{"formula": "ordered Hg0.125Cd0.875S0.75Te0.25", "sg": "P3m1", "xc": "optB88-vdW", "volume [A^3/atom]": 28.5}
{"formula": "ordered Cd0.5Hg0.5Se0.5Te0.5", "sg": "P3m1", "case": "-2% biaxial strain in the (0001) plane", "xc": "SevenNet-l3i5 (machine-learned potential)", "volume [A^3/atom]": 32.8}
{"formula": "ZrSi2O6", "sg": "C2", "xc": "DFT-LDA", "volume [A^3/atom]": 13.4}
{"formula": "PbGa5P4", "sg": "R3m", "xc": "DFT (PBE)", "volume [A^3/atom]": 23.0}
{"formula": "Ag2PdO2", "sg": "Immm", "case": "at 2 GPa", "xc": "WC", "volume [A^3/atom]": 13.1, "experiment": "Ag2PdO2 (Immm) at ambient pressure: volume = 13.56 Å³/atom (diffraction)"}
{"formula": "chalcopyrite CuInSe2", "sg": "I-42d", "xc": "r2SCAN meta-GGA", "volume [A^3/atom]": 24.6, "experiment": "volume = 24.24 Å³/atom (diffraction)"}
{"formula": "ordered WTaSe3.5Te0.5", "sg": "Pm", "xc": "PBE+D3(BJ)", "volume [A^3/atom]": 21.1}
{"formula": "ordered W0.25Mo0.75Se0.5Te1.5", "sg": "P3m1", "case": "+3% uniaxial strain along [1-100]", "xc": "rev-vdW-DF2", "volume [A^3/atom]": 24.5}
{"formula": "Y3Cu2", "sg": "P63/m", "xc": "DFT (PBEsol)", "volume [A^3/atom]": 23.1}
{"formula": "CO2 (carbon dioxide)", "sg": "R32", "xc": "DFT (PBEsol)", "volume [A^3/atom]": 9.2, "experiment": "CO2 (Pa-3): volume = 14.82 Å³/atom (150 K, diffraction)"}
{"formula": "wurtzite MgO", "sg": "P63mc", "xc": "DFT (PBE)", "volume [A^3/atom]": 12.1, "experiment": "MgO (Fm-3m): volume = 9.35 Å³/atom (300 K, diffraction)"}
{"formula": "Ti3SnO8", "sg": "C2/m", "xc": "r2SCAN meta-GGA", "volume [A^3/atom]": 10.9}
{"formula": "Pt2NiAg2Cu7", "sg": "Pmm2", "case": "-1% biaxial strain in the (001) plane", "xc": "DFT-LDA", "volume [A^3/atom]": 12.3}
{"formula": "tetragonal tungsten(VI) oxide", "sg": "P4/ncc", "xc": "PET-OMAD-S (machine-learned potential)", "volume [A^3/atom]": 13.7, "experiment": "volume = 13.74 Å³/atom (diffraction)"}
{"formula": "Sc2AlN3", "sg": "Immm", "case": "+3% biaxial strain in the (001) plane", "xc": "CHGNet 0.3.0+D3(BJ) (machine-learned potential)", "volume [A^3/atom]": 10.6}
{"formula": "GdOsGa3", "sg": "Pm-3m", "xc": "PBE+U", "volume [A^3/atom]": 18.1}